Computed values

According to PBEsol, GaRbPH (space group No. 186) has an ε(0) of 9.7.
According to LAK, AlInSb2 (space group P-4m2) has a calculated electronic band gap of 0.77 eV.
At the r²SCAN level, ScIn2N3 (space group P-3m1) (-1.5% biaxial strain in the (0001) plane) shows a unit-cell parameter a of 3.226 Å, a lattice parameter c of 7.987 Å, a theoretical density of 7.304 g/cm3, an average nearest-neighbour interatomic distance of 2.278 Å, a d_min(N–first shell) of 2.247 Å and a longest N bond length in the first coordination shell of 2.313 Å.
At the PBEsol level, ZnCd3Te4 (space group No. 38) (+1.5% strain applied along the [100] axis) shows a mean atomic volume of 32.7 Å^3/atom.
At the MACE-MPA-0 (machine-learned potential) level, GaRhV2 (space group No. 123) shows a formation energy of -0.35 eV per atom.
At the r²SCAN level, CdScLaZn (space group No. 216) (remark: without LO-TO splitting) shows a top zone-centre optical mode of 153 cm-1.
In experiments on HgTe (zinc blende, F-43m), the highest zone-centre phonon is 116 cm⁻¹ (film, 1.5 K, resonant Raman scattering). At the HSE06 level, HgTe (space group P42/mnm) (remark: without LO-TO splitting) shows a top zone-centre optical mode of 138 cm-1.
According to r²SCAN, 4H-carborundum (+0.8% strain applied along the [11-20] axis) has an average strain perpendicular to the loading direction of -0.107 %.